BaLa2Au (P4mm) was studied in r2SCAN+SOC, where its formation energy equals -0.37 eV per atom.
Sc$_3$GaO (Pm$\bar{3}$m) was studied in WC, where its formation energy equals -1.62 eV per atom.
Cu$_2$GeS$_2$Te (Imm2) (uniaxially strained by -1% along [010]) was studied in r2SCAN-L, where its volume equals 21.0 Å³ per atom.
TiMoN (Pmn21) was studied in HSE06, where its formation energy equals -0.94 eV per atom.
Within HISS, K$_2$Na$_2$HfTe$_4$ (C222) is found to have a volume of 43.3 Å³ per atom.
MgSc$_2$GeO$_6$ (P$\bar{3}$m1) ((0001)-plane biaxial strain: -0.8%) was studied in LDA, where its energy relative to the unstrained cell equals 0.933 meV/atom and its mean in-plane stress, positive in tension equals -1.671 GPa.
Within HSE06, MnNi5P (P4/mmm) is found to have a density of states within about 0.2 eV of the Fermi level of 0.247 states/eV per atom, a spin polarisation near the Fermi level of -6.67 % and a largest spin moment on one atom of 4.138 μB.
Within PBEsol, Ti4CN2 (I-4m2) is found to have a lowest optical phonon at the zone centre (negative if imaginary) of 233.4 cm⁻¹, a resistivity from phonons at 300 K (in the basal plane) of 35.92 μΩ cm, a resistivity from phonons at 300 K (along c) of 44.44 μΩ cm, an electron-phonon coupling constant λ of 0.601 and an electrons' mean free path at 300 K of 3.131 nm.
Within LDA, InSbO3 (R3m) (at 4.5 GPa) is found to have a volume of 14.6 Å³ per atom.
CaNiAlSi$_2$ (I$\bar{4}$m2) was studied in LAK, where its volume equals 16.6 Å³ per atom.
MgHgZn2O4 (P3m1) was studied in r²SCAN, where its density equals 6.692 g/cm³, its mean distance to the nearest neighbour equals 1.990 Å, its lattice constant a equals 3.290 Å, its lattice constant c equals 11.11 Å and its mean distance from the O site to its 4 nearest neighbours equals 2.048 Å.
Within PBEsol, CdPbSe$_2$ (P4/mmm) is found to have a bulk modulus of 60 GPa.
HfPt$_3$S$_3$Se$_5$ (Pm) was studied in rVV10, where its shear modulus (Hill average) equals 22.27 GPa, its Young's modulus (Hill average) equals 56.64 GPa and its Poisson's ratio (Hill average) equals 0.272.
Within rVV10, Mo4Se5Te3 (P3m1) is found to have an electron effective mass of 0.75 electron masses.
CaSb$_2$SnO$_6$ (R3) was studied in MACE-MPA-0 (machine-learned potential), where its lowest optical phonon at the zone centre (negative if imaginary) equals 50.64 cm⁻¹.
Cs$_2$MoF$_5$ (P4/mmm) ((001)-plane biaxial strain: +1.5%) was studied in r²SCAN (remark: not the ground state), where its largest spin moment on one atom equals 1.951 μB, its energy relative to the unstrained cell equals 1.160 meV/atom and its mean in-plane stress, positive in tension equals 0.526 GPa.
Ca$_2$AlF$_8$ (C2/m) was studied in HSE06, where its bulk modulus equals 56 GPa.
BaWAs$_3$ (C2/m) was studied in TPSS, where its density of states within about 0.2 eV of the Fermi level equals 0.394 states/eV per atom.
As measured, unstrained BaSi2 (Pnma) has a volume of 29.03 Å³/atom (diffraction). Within PET-OMat-S (machine-learned potential), orthorhombic barium silicide (Pnma) (uniaxially strained by +0.5% along [001]) is found to have a volume of 29.8 Å³ per atom.
Within PBEsol, NaVI$_3$ (P6$_3$/mmc) (remark: not the ground state; without LO-TO splitting) is found to have a highest zone-center phonon of 248 cm⁻¹.
BaCu$_2$Se$_2$ (P$\bar{3}$m1) (cell parameters taken from SrCu$_2$Se$_2$) was studied in HSE06, where its mean distance to the nearest neighbour equals 2.595 Å and its mean distance from the Ba site to its 6 nearest neighbours equals 3.124 Å.
MgGa$_2$ (R$\bar{3}$m) was studied in LDA (VWN), where its calculated band gap equals 0.00 eV.
Within PBEsol, LaScNi2 (Amm2) is found to have a lowest optical phonon at the zone centre (negative if imaginary) of 92.77 cm⁻¹.
Within evGW@r2SCAN, ordered Al$_{0.75}$Ga$_{0.25}$O (P1) (uniaxially strained by -1.2% along [001]) is found to have a calculated band gap of 4.90 eV.
MnIr2Ga (P4/mmm) was studied in HSE06, where its calculated band gap equals 0.00 eV.
Within r2SCAN+SOC, Sc$_4$PAsBiSb (P2/m) is found to have a density of states within about 0.4 eV of the Fermi level of 0.241 states/eV per atom and an energy of mixing from Sc4PAsSb2 and Sc4PAsBi2 in the P2/m structure of -2.329 meV/atom.
Within PBEsol, In$_4$GaN$_3$As$_2$ (R3m) is found to have a density of states within about 0.2 eV of the Fermi level of 0.198 states/eV per atom.
Within r²SCAN, CuSc4AlTe8 (P-42m) is found to have a hole mass (harmonic mean over directions) of 1.234 m_e.
Sc2SbAsSe6 (Pm) was studied in WC, where its hole mass (harmonic mean over directions) equals 0.434 m_e and its energy of mixing from ScAsSe3 and ScSbSe3 in the P21/m structure equals 3.281 meV/atom.
Within PBEsol, MoCo$_5$ (Cmmm) is found to have a bulk modulus of 244 GPa.
K$_2$Ba$_2$BiSb (P$\bar{4}$m2) was studied in PBEsol, where its formation energy equals -0.73 eV per atom.
Within CHGNet 0.3.0 (machine-learned potential), HfTaPt$_{10}$ (C2/m) ((001)-plane biaxial strain: -1%) is found to have a volume of 16.0 Å³ per atom.